First-principles data

With r2SCAN, at 300 K with vibrations, we obtain for 9R-BaMnO3 [R-3m] a volume at 300 K with vibrations by r2SCAN of 13.06 Å³ per atom. Measurements on BaMnO3 (R-3m) find a volume of 12.93 Å³/atom (diffraction).
With r2SCAN, at 300 K with vibrations, we obtain for tetragonal Hf3GeO8 [I-42m] a volume at 300 K with vibrations by r2SCAN of 10.93 Å³ per atom.
Calculations on Cu3Ti-type Cu3Sn with r2SCAN, at 300 K with vibrations yield a volume at 300 K with vibrations by r2SCAN of 14.29 Å³ per atom. Measurements on Cu3Sn (Pmmn) find a volume of 14.05 Å³/atom (diffraction).
With r2SCAN, at 300 K with vibrations, we obtain for tetragonal LiTi4N5 [I4/m] a volume at 300 K with vibrations by r2SCAN of 9.36 Å³ per atom.